{"formula": "orthorhombic SrCuO2", "case": "Rb_{Sr}, 1 in every 8 substituted", "xc": "hybrid DFT (HSE06)", "energy of substitution [eV]": 3.46}
{"formula": "CsMnInCl6(11-20)", "sg": "No. 149", "case": "slab thickness = 13.1 Å", "xc": "r²SCAN+rVV10", "total magnetic moment per atom [μ_B/atom]": 0.56}
{"formula": "La5Ge2Te", "sg": "No. 69", "case": "Te_{i}^0, 32-atom cell, chemical potentials of the pure elements", "xc": "BEEF-vdW", "remark": "doubtful: it includes the strain energy of another functional's geometry", "defect formation enthalpy ΔHf [eV]": 0.22}
{"formula": "TiAgAl2", "sg": "P4mm", "case": "(110) surface, 8.4 Å film", "xc": "MS-B86bl", "DOS near EF (about ±0.2 eV) [states/eV per atom]": 0.604}
{"formula": "SrGe2As2", "case": "Vac_{As}^0 in a sheet, supercell of 35 atoms", "xc": "HSEsol", "total magnetic moment per cell [μB]": 1, "maximum local spin moment [μB]": 0.091}
{"formula": "Ga3Al2N2As3", "sg": "Cm", "case": "Hg substituting for Al (next to 2 N), 1 in 8", "xc": "hybrid DFT (HSE06)", "remark": "doubtful: it includes the strain energy of another functional's geometry", "energy of substitution [eV]": 2.35}
{"formula": "ZrSnO4(100)", "sg": "No. 119", "case": "slab thickness = 5.9 Å", "xc": "DFT (r2SCAN)", "calculated E_gap [eV]": 3.03}
{"formula": "Pd3Se", "sg": "Cmcm", "case": "(100) surface, 11.5 Å film", "xc": "optB88-vdW", "DOS near EF (about ±0.2 eV) [states/eV per atom]": 0.618}
{"formula": "Ca2Pd6Ge3", "sg": "No. 157", "case": "Vac_{Pd}^0 (10-fold site), supercell of 33 atoms", "xc": "DFT (PBEsol)", "DOS near EF (about ±0.4 eV) [states/eV per atom]": 0.480}
{"formula": "SnSb2Te4", "sg": "No. 12", "xc": "r²SCAN+rVV10", "mean atomic volume [Å³ per atom]": 32.8, "experiment": "SnSb2Te4 (R-3m): volume = 31.94 Å³/atom (diffraction)"}
{"formula": "Cd3Zn5Te8", "sg": "R3m", "case": "neutral Te vacancy (site 2 of 8), 48-atom cell", "xc": "HISS", "calculated width of the largest electronic gap close to EF [eV]": 1.872, "calculated E_gap (HOMO-LUMO) [eV]": 1.872}
{"formula": "Ir4CuGa3", "sg": "No. 139", "xc": "PET-OMat-S (machine-learned potential)", "single-crystal elastic constant C44 [GPa]": 95.24, "Poisson's ratio νH in the Hill approximation": 0.325, "polycrystalline longitudinal sound velocity [km s⁻¹]": 4.654, "isotropic aggregate VS [km s⁻¹]": 2.372, "ΘD (elastic) [K]": 328.6}
{"formula": "ordered Sn0.25Ge0.25Si0.5O2", "sg": "No. 81", "case": "Vac_{Si}^0, supercell of 48 atoms", "xc": "DFT (PBEsol)", "total magnetic moment per cell [μB]": 4, "maximum local spin moment [μB]": 0.908}
{"formula": "NaAg2Cl3(100)", "sg": "No. 139", "case": "slab thickness = 7.8 Å", "xc": "MS1", "electron affinity χ [eV]": 3.38}
{"formula": "wurtzite CdSe", "sg": "No. 186", "case": "Ge_{Cd}, 1 in every 18 substituted", "xc": "hybrid DFT (HSE06)", "remark": "doubtful: the step to a band edge, which was taken from another method's bands, may not hold here", "calculated width of the largest electronic gap close to EF [eV]": 1.162, "calculated E_gap (HOMO-LUMO) [eV]": 1.162, "experiment": "undoped CdSe (wurtzite, P63mc): band gap = 1.75 eV (298 K)"}
{"formula": "Mg3Au2Ag2", "sg": "No. 166", "xc": "DFT (PBEsol)", "bulk elastic modulus [GPa]": 86}